At the DFT (r2SCAN) level, SrBiO3 in P21/c (+3% biaxial strain in the (010) plane) shows a longest Bi bond length in the first coordination shell of 2.392 Å and an out-of-plane strain normal to (010) of -2.644 %.

At the DFT (PBEsol) level, Sc6InBAl4N12 in Cm, No. 8 shows a calculated minimum direct band gap of 2.088 eV.

At the hybrid DFT (HSE06) level, Ca2Cu2AsSb in Ama2 shows a calculated E_gap of 0.38 eV.

At the hybrid DFT (HSE06) level, rock-salt mercury oxide in Fm-3m, No. 225 (4 GPa) shows an average DOS within approximately ±0.2 eV of the Fermi level of 0.252 states/eV per atom and a mean magnitude of the group velocity on the Fermi surface of 3.360 10⁵ m/s.

According to DFT (PBEsol), Ca2MgPt4Ge3 in P-4m2, No. 115 has a softest optical mode frequency at q = 0 (negative if unstable) of 43.06 1/cm.

At the hybrid DFT (HSE06) level, anatase (titania) (applied [001]–[110] shear of +1.5%) shows an average nearest-neighbor distance of 1.928 Å, a shortest center-to-vertex distance in the Ti coordination polyhedron of 1.928 Å and a longest Ti bond length in the first coordination shell of 1.980 Å.

At the N12 level, HfMo2VN4 in Cm (remark: doubtful: it includes the strain energy of another functional's geometry) shows a formation energy of -0.72 eV/atom.

According to DFT (PBEsol), MnAl2TiO6 in R3, No. 146 (remark: not the ground state) has a C44 of 90.36 GPa, a maximum site-projected spin moment of 4.030 μ_B, a Poisson's ratio (Voigt–Reuss–Hill average) of 0.297, a longitudinal sound velocity vl (polycrystalline) of 8.754 km s⁻¹, a S-wave velocity of the polycrystalline material of 4.704 km s⁻¹ and a Debye characteristic temperature from elastic data of 739.8 K.

According to hybrid DFT (HSE06), Cr3C2 in Cmcm (+2.4% uniaxial strain along [010], other dimensions held) has an average DOS within approximately ±0.2 eV of the Fermi level of 0.406 states/eV per atom, an energy relative to the unstrained structure of 8.741 meV atom⁻¹ and a uniaxial normal stress (compression negative) of 13.28 GPa.

At the DFT (PBEsol) level, CdZnTe2 in R3m (-3% biaxial strain in the (0001) plane) shows an atomic volume of 29.6 Å³/atom.

At the DFT (PBEsol) level, Fr8Pd4Bi3Sb in Imm2, No. 44 shows an atomic volume of 42.3 Å³/atom.

According to DFT (r2SCAN), Hf2Zr2S7Se in P3m1, No. 156 (uniaxially strained by +2% along [0001]) has a calculated E_gap of 0.75 eV.

At the PET-OMAD-S (machine-learned potential) level, CdC2N2S2 in C2/c, No. 15 shows a Hill shear modulus of 5.47 GPa, an isotropic Young's modulus in the Voigt–Reuss–Hill (VRH) scheme of 13.85 GPa, a Poisson's ratio (Voigt–Reuss–Hill average) of 0.267, a longitudinal sound velocity vl (polycrystalline) of 2.441 km s⁻¹, a S-wave velocity of the polycrystalline material of 1.377 km s⁻¹ and a Debye characteristic temperature from elastic data of 171.5 K.

According to r2SCAN+rVV10, Ta2Al2O2BrCl7 in P1 has an atomic volume of 22.3 Å³/atom.

At the hybrid DFT (HSE06) level, Mn2Fe3Ge in P63/mmc shows an average DOS within approximately ±0.4 eV of the Fermi level of 0.488 states/eV per atom, a spin polarization near the Fermi level of -40.66 % and a maximum site-projected spin moment of 4.134 μ_B.

At the GW (G0W0 from PBE) level, cesium hydride in Pm-3m, No. 221 ((111) biaxial strain, ε = +1%) shows a calculated E_gap of 4.43 eV. In the lab, CsH (Fm-3m) shows a band gap of 4.4 eV (at zero pressure).

According to DFT (PBEsol), Mg2Ta2O7 in C2/m, No. 12 (uniaxially strained by -1% along [100]) has a CBM effective mass of 1.73 m0.

At the AM05 level, CuNbO3 in C2/m, No. 12 ([001] axis strained by +1.5%, remaining dimensions unchanged) shows a calculated minimum direct band gap of 1.212 eV. Measurements on unstrained CuNbO3 (C2/m) find a smallest direct gap of 2.09 eV (powder, diffuse reflectance).

At the PET-MAD-S 1.6 (machine-learned potential) level, Ba2Cu2PAs in P-6m2, No. 187 shows a formation energy of -0.91 eV/atom.

According to hybrid DFT (HSE06), BaAl2TiO6 in R32, No. 155 has a formation energy of -2.77 eV/atom.

At the rev-vdW-DF2 level, LuHI2 in P63/mmc, No. 194 shows a formation energy of -1.36 eV/atom.

At the DFT (PBEsol) level, Al4MnPd5 in P4/mmm, No. 123 (remark: not the ground state) shows a spin polarization near the Fermi level of -8.53 %, a Hill shear modulus of 48.08 GPa, an isotropic Young's modulus in the Voigt–Reuss–Hill (VRH) scheme of 131.6 GPa, a C11 of 191.9 GPa, a C12 of 152.2 GPa and a C13 of 155.9 GPa.

At the PET-OMat-S (machine-learned potential) level, BaMn2Sn2 in I4/mmm, No. 139 shows an atomic volume of 26.5 Å³/atom.

According to MS-B86bl, CaHgPH in P63mc, No. 186 has a formation energy of -0.45 eV/atom.